{"formula": "SnGa2GeS6", "sg": "Fdd2, #43", "experimental value": "volume = 23.79 Å³/atom (298 K, diffraction)", "xc": "LAK", "mean atomic volume [A^3/atom]": 25}
{"formula": "Bi2O2Se (bismuth oxyselenide)", "sg": "I4/mmm, #139", "xc": "r2SCANh", "remark": "of the electrons alone, at long wavelengths", "refraction index": 3.20, "birefringence magnitude": 0.378}
{"formula": "hcp yttrium", "sg": "P6_3/mmc, #194", "experimental value": "shear modulus = 25.8 GPa (hcp), Young's modulus = 66.2 GPa, Poisson's ratio = 0.243 (α), C11 = 77.9 GPa, C12 = 28.5 GPa (hexagonal, single crystal, 298 K, adiabatic), C13 = 21 GPa (hcp, single crystal, 300 K)", "xc": "RPBE", "orientation-averaged shear modulus G [GPa]": 25.4, "isotropic Young's modulus [GPa]": 62.5, "aggregate Poisson's ratio": 0.231, "elastic constant C11 [GPa]": 73.8, "elastic constant C12 [GPa]": 24.1, "elastic constant C13 [GPa]": 19.0}
{"formula": "orthorhombic copper germanate", "sg": "Pmma, #51", "experimental value": "volume = 11.95 Å³/atom (diffraction)", "xc": "PBE0", "mean atomic volume [A^3/atom]": 13}